A (0001)-oriented film of Al$_2$O$_3$ (thickness ≈ 11 Å, Sc substituted for the outermost Al) was studied in DFT (PBEsol), where its average nearest-neighbour interatomic distance equals 1.851 Å, its geometric thickness (center to center of the outermost atoms) equals 9.949 Å and its shortest interatomic distance between a substituted site and the remainder of the film equals 1.884 Å.
the (100) CrNbO$_4$ surface (I$\bar{4}$m2, No. 119) (t$_{film}$ = 3.9 Å) was studied in HSE06 hybrid DFT (remark: doubtful: this k-mesh is coarse for a metal), where its electron affinity (EA) equals 3.96 eV.
ordered Sn$_{0.5}$Si$_{0.5}$O$_2$ (Cmmm, No. 65) was studied in DFT (PBEsol), where its volume equals 9.9 Å³/atom.
Within DFT (PBE), the (110) B2 NiAl surface (Pm$\bar{3}$m, No. 221) (t$_{film}$ = 10.2 Å) is found to have a N(E) within ~0.2 eV of E$_F$ of 0.494 states/eV per atom.
Within modified Tersoff (force field), the neutral point defect V$_{\mathrm{Si}}$ (site 2 of 2) in R8 Si ((0001) biaxial strain ε = -1%, 32-atom cell, relative to the pure elements) is found to have an energy of formation of -2.01 eV.
Within HSEsol, the (100) surface of rutile SnO2 (P42/mnm) (9.5 Å film) is found to have a VBM depth below vacuum of 9.31 eV. In the lab, SnO2 (rutile, P42/mnm) shows an ionisation energy of 8.5 eV.
Within DFT (PBE), HfN (F$\bar{4}$3m, No. 216) is found to have a N(E) within ~0.4 eV of E$_F$ of 0.341 states/eV per atom.
Ga$_2$Al$_2$N$_3$As (Cm, No. 8) was studied in SevenNet-0 (machine-learned potential), where its formation energy equals -0.44 eV atom⁻¹.
The (11-20) surface of MgCdS2 (P3m1) (6.2 Å film) was studied in PBE+D3(BJ), where its electron affinity (EA) equals 3.64 eV.
The neutral point defect V$_{\mathrm{Si}}$ in ThSiS (I4/mmm, No. 139) (calculated in a cell of 30 atoms) was studied in DFT (PBEsol), where its N(E) within ~0.4 eV of E$_F$ equals 0.299 states/eV per atom.
Within r2SCAN meta-GGA, the (11$\bar{2}$0) WZ AlAs surface (t$_{film}$ = 12.0 Å) is found to have a calculated smallest direct gap of 1.943 eV. In experiments on bulk AlAs (phase not stated), the smallest direct gap is 3.13 eV (4 K).
The point defect Cl$_{\mathrm{S}}$ (site 1 of 4) in CdZn$_2$S$_2$Te (P3m1, No. 156) (1 in every 12 substituted) was studied in DFT (PBE), where its calculated highest occupied to lowest unoccupied eigenvalue gap equals 0.000 eV.
A two-dimensional crystal of PtZnO$_2$ (P4/nmm, No. 129) (1-layer slab) was studied in rev-vdW-DF2, where its electron affinity (EA) equals 5.19 eV.
The point defect N$_{\mathrm{O}}$ (6-fold site) in BaCuO$_2$ (Cmcm, No. 63) (with 12.5% nitrogen) was studied in DFT (PBEsol), where its N(E) within ~0.4 eV of E$_F$ equals 0.304 states/eV per atom.
Ru$_4$Pb$_3$Si (R3, No. 146) was studied in r2SCAN meta-GGA, where its calculated highest occupied to lowest unoccupied eigenvalue gap equals 0.000 eV.
Within DFT (PBE), Cd$_3$PbSe$_4$ (Pm$\bar{3}$m, No. 221) is found to have an elastic Debye temperature θ$_D$ of 217.1 K.
Within DFT-LDA, NiAl2 (Immm) is found to have a N(E) within ~0.2 eV of E$_F$ of 0.262 states/eV per atom and an average band velocity magnitude at E$_F$ of 7.710 10⁵ m/s.
Within PBE+D3(BJ), TaW$_2$ZrSe$_5$S$_3$ (Pm, No. 6) is found to have a formation energy of -0.85 eV atom⁻¹.
Within PBE+D3(BJ), a two-dimensional crystal of BiSb$_3$Se$_4$Te$_2$ (Pm, No. 6) (2-layer stack) is found to have a VBM depth below vacuum of 5.20 eV.
The point defect W$_{\mathrm{Mo}}$ in TiMoCN (P3m1, No. 156) (1 in every 9 substituted) was studied in r2SCAN meta-GGA (remark: doubtful: the cells may differ in a second way, such as a distortion that only some of them made, so their differences needn't come from the stated change), where its energy of substitution equals 0.09 eV.
ZrTiO4 (I41md) was studied in DFT-LDA, where its calculated energy band gap equals 2.31 eV. Experimentally, ZrTiO4 (alloy, Pbcn) has a band gap of 3.65 eV (diffuse reflectance at room temperature).
Within DFT-LDA, a neutral P vacancy (site 3 of 3) in Al4P3As (Cm) (32-atom cell) (remark: doubtful) is found to have a total magnetic moment per cell of 0.002 Bohr magnetons and a maximum local spin moment of 0.000 Bohr magnetons.
Within DFT (PBEsol), the (010) Au$_2$Ag surface (Immm, No. 71) (t$_{film}$ = 8.2 Å) is found to have a work function Φ of 4.85 eV.
HfTi$_5$N$_6$ (P2/m, No. 10) was studied in GFN1-xTB (tight binding), where its B$_0$ equals 222 GPa.